Simulation summary

Compound & Symmetry & System & Theory & Theoretical bandgap energy [eV] & expt. \\
\hline
Sn3SSe2 & C2/c & - & r²SCAN & 0.00 & - \\
cubic BaF2 & Fm-3m, No. 225 & +0.8% equibiaxial strain in (110) & HSE & 8.74 & unstrained BaF2 (Fm-3m): band gap = 10.6 eV \\
BeGePAs & I212121, No. 24 & - & HSE & 1.42 & - \\
ordered Cd0.75Hg0.25S0.75Se0.25 & R3m, No. 160 & - & GLLB-SC & 1.36 & - \\
Zr4CoNi & I422 & - & LDA & 0.00 & - \\
Y4AsP2Te & Cmmm & on the lattice of Sc4AsP2Te & r2SCAN+SOC & 0.00 & - \\
BaSrMgMoO6 & F-43m & - & GGA-PBEsol & 2.13 & - \\
ε-InSe & - & sheared by +2.25% between the [1-100] and [0001] axes & DD-RSH-CAM & 1.50 & unstrained InSe (P-6m2): band gap = 1.31 eV (4 K, near-band-edge photoluminescence peak) \\
InGaSTe2 & Cc, No. 9 & - & GW (G₀W₀@HSE06) & 2.54 & - \\
PbS & P21/m, No. 11 & under 6 GPa & TPSS & 0.31 & PbS (Fm-3m) at ambient pressure: band gap = 0.41 eV (direct) \\
In3Al2AsSb4 & R3m & -0.5% biaxial strain in the (0001) plane & BEEF-vdW & 0.00 & - \\
B1 CdS & - & +1% equibiaxial strain in (110) & HSE & 1.15 & unstrained CdS (wurtzite, P63mc): band gap = 2.42 eV (at Γ) \\
ordered NbGe0.25Sn0.75 & P-43m, No. 215 & - & TM & 0.00 & - \\
Sr2PtAl & R3m, No. 160 & under uniaxial strain of +2% in the [11-20] direction & optB88-vdW & 0.00 & - \\
InBr & Fm-3m, No. 225 & - & HSE & 1.94 & InBr (Cmcm): band gap = 2.13 eV (an indirect exciton gap, at 2 K, by wavelength-modulated absorption, on a single crystal) \\
RbNa4CuO2Se & P4/mmm, No. 123 & in the KNa4CuO2Se lattice & HSE12 & 3.06 & - \\
HfMoS3Te & P3m1, No. 156 & +0.8% equibiaxial strain in (0001) & HSE & 0.00 & - \\
Ca2Si & Fm-3m, No. 225 & under uniaxial strain of +3% in the [001] direction & M05 & 1.63 & unstrained Ca2Si (Pnma): band gap = 0.9 eV (298 K) \\
ordered BaLaIn0.5Ga1.5Al2 & I4mm, No. 107 & in the Ba2Sr2InGa3Al4 lattice & GGA-PBEsol & 0.00 & - \\
Hf2SnSiO8 & I-4m2 & - & HSEsol & 5.23 & - \\
Y3ScC2Te2 & P3m1, No. 156 & - & HSE & 0.00 & - \\
ReMoB2 & Amm2, No. 38 & in the ReCrB2 lattice & HSE & 0.00 & - \\
La6WO12 & R-3, No. 148 & - & DD-r2SCANH & 5.53 & - \\
Mo2Pd5Ir & Amm2, No. 38 & - & r²SCAN & 0.00 & - \\
ordered Ti0.5Zr0.5WN2 & Amm2, No. 38 & in the TiNbW2N4 lattice & r²SCAN & 0.00 & - \\
ordered Ga0.75Al0.25P0.25As0.75 & R3m, No. 160 & under 6 GPa & HSE & 1.95 & - \\
BaGa2S2Se2 & Cccm, No. 66 & in the BaAl2S2Se2 lattice & HSE & 3.22 & - \\
Heusler ScPd2Sn & Fm-3m & +2% uniaxial strain along [001] & HSE & 0.00 & unstrained ScPd2Sn (Fm-3m): band gap = 0 eV (a metal, no gap) \\
AgBi2PO6 & P2/m & - & DD-RSH-CAM & 1.49 & - \\
post-perovskite CaSnO3 & - & - & GGA-PBEsol & 2.52 & CaSnO3 (Pnma): band gap = 4.4 eV (powder, diffuse reflectance) \\
VWGe4 & C2/m, No. 12 & - & HSE & 0.00 & - \\
Ag & Fm-3m, No. 225 & under uniaxial strain of +2% in the [110] direction & HSE12s & 0.00 & unstrained Ag (Fm-3m): band gap = 0 eV (a metal, no gap) \\